DFT results

sodium tantalate (space group #148) by r2SCAN → unit cell dimension a 5.342 Å, length of lattice vector c 15.56 Å, ρ 6.525 g/cm^3, mean nearest-neighbor separation 2.006 Å, mean interatomic distance between sodium and its 6 nearest neighbouring atoms 2.404 Å; vs observed: NaTaO3 (perovskite type, Pnma): density 7.119 g/cm³ (X-ray cell volume)
WMoSeTe3 (space group P21/m) by HSE06@PBE → calculated minimum vertical band gap 1.292 eV
NaCl-type barium telluride by HSE06 → calculated widest band gap in the vicinity of the Fermi level 2.105 eV, calculated gap between the highest occupied and lowest unoccupied levels 2.105 eV
ordered Cd0.4Zn0.6S (space group #160) by PBEsol → unit cell dimension a 3.902 Å, length of lattice vector c 48.53 Å, ρ 4.526 g/cm^3, mean nearest-neighbor separation 2.357 Å, minimum interatomic distance 2.312 Å
fcc gold, (001) surface plane, slab thickness = 8.3 Å by rSCAN → DOS within ~0.2 eV of EF 0.267 states/eV per atom
alpha-cristobalite silica (space group #96), (001) surface plane, slab thickness = 8.8 Å by r2SCAN → calculated minimum vertical band gap 4.184 eV; vs observed: bulk SiO2 (P42/mnm): optical gap 8.75 eV (single crystal, 290 K, optical absorption threshold)
Sc3InN4 (space group Cmmm), C substituting for N (next to 2 In and 4 Sc), 1 in 16 by SevenNet-0 (machine-learned potential) → energy of substitution 2.62 eV
NbC (space group P63/mmc) by PBEsol → DOS within ~0.2 eV of EF 0.464 states/eV per atom, average Fermi velocity 5.815 10⁵ m/s